Calculated properties

compound & space group & system & expt. & method & result \\
\hline
low cristobalite (SiO$_{2}$) & - & - & formation enthalpy = -908.35 kJ/mol (low cristobalite, 298.15 K) & WC & formation energy -2.81 eV per atom \\
ScAlO$_{3}$ & C2/m, no. 12 & biaxially strained by -2.25% in the (001) plane & unstrained ScAlO3 (Pnma): volume = 9.30 Å³/atom (diffraction) & PBE & volume 10.3 Å³ per atom \\
Au$_{4}$CuAgSn$_{6}$ & P3m1, no. 156 & uniaxial strain ε = +1% along [0001] & - & PBEsol & density of states within about 0.4 eV of the Fermi level 0.343 states/eV per atom; uniaxial stress, positive in tension 1.286 GPa \\
Al8Te4Se3S & P3m1 & - & - & PBE+D3(BJ) & formation energy -0.46 eV per atom \\